{"compound": "B6 V5", "space_group": "Cmmm", "method": "r2SCAN, Reuss's bound at 300 K", "Reuss bulk modulus at 300 K by r2SCAN [GPa]": 278.1}
{"compound": "Ge1 P1 Y2", "space_group": "Cmcm", "method": "r2SCAN, Reuss's bound at 300 K", "Reuss bulk modulus at 300 K by r2SCAN [GPa]": 81.9}
{"compound": "rock-salt tantalum carbide", "space_group": "Fm3̄m", "method": "r2SCAN, Reuss's bound at 300 K", "Reuss bulk modulus at 300 K by r2SCAN [GPa]": 329.0, "experiment": "bulk modulus 344 GPa (room-temperature experiment of Brown et al. 1966)"}
{"compound": "Heusler ScPd₂Sn", "space_group": "Fm3̄m", "method": "r2SCAN+rVV10, Reuss's bound at 300 K", "Reuss bulk modulus at 300 K by r2SCAN [GPa]": 133.8}
{"compound": "SrMg2Bi2", "space_group": "P-3m1", "method": "r2SCAN+rVV10, Reuss's bound at 300 K", "Reuss bulk modulus at 300 K by r2SCAN [GPa]": 36.3}
{"compound": "CaNi4B", "space_group": "P6/mmm", "method": "r2SCAN, Reuss's bound at 300 K", "Reuss bulk modulus at 300 K by r2SCAN [GPa]": 140.8}
{"compound": "stannite-type Cu₂CdSiTe₄", "method": "r2SCAN+rVV10, Reuss's bound at 300 K", "Reuss bulk modulus at 300 K by r2SCAN [GPa]": 54.6}